First-principles data

Task: estimate the HSE06 result for Cd₂MgHg₂ZnS₆ [Cm, No. 8] (-1% (001) biaxial strain).
Answer: theoretical smallest direct gap 1.846 eV

Task: estimate the HSE06+D3 result for YFI₂ [P6₃/mmc, No. 194].
Answer: theoretical smallest direct gap 3.596 eV

Q: What does evGW0@r2SCAN give for ordered CaIn₁.₅Ga₀.₅Te₄ [Pm, No. 6] (+3.6% (010) biaxial strain)?
A: The theoretical smallest direct gap is 2.080 eV.

Task: estimate the HSE06 result for ZnS (zinc sulfide) [P6₃mc, No. 186] (+0.5% uniaxial strain parallel to [11̄00]).
Answer: theoretical smallest direct gap 3.265 eV, ΔE vs. the undeformed cell 0.149 meV atom⁻¹ and tension-positive uniaxial stress 0.488 GPa
When unstrained ZnS (sphalerite, F-43m) is measured, the band gap is 3.6 eV.

Q: What does HSE06 give for ordered Ga₀.₂₅Al₀.₇₅P₀.₅Sb₀.₅ [P4̄m2, No. 115] (-1% uniaxial strain parallel to [001])?
A: The theoretical smallest direct gap is 1.478 eV.

Q: What does M06-SX give for Ga5AlP4As2 [P3m1] (-1% uniaxial strain along [11-20])?
A: The theoretical smallest direct gap is 1.742 eV.

Q: What does BEEF-vdW give for ordered In₀.₂₅Al₀.₇₅P₀.₇₅As₀.₂₅ [P3m1, No. 156]?
A: The theoretical smallest direct gap is 1.647 eV.

Q: What does HSE06 give for ordered Mg₀.₅Zn₀.₅O [P6̄m2, No. 187] (+0.8% uniaxial strain parallel to [11̄00])?
A: The theoretical smallest direct gap is 3.767 eV.
Measurements on Mg0.5Zn0.5O (alloy, P63mc) find a band gap of 4.5 eV (film).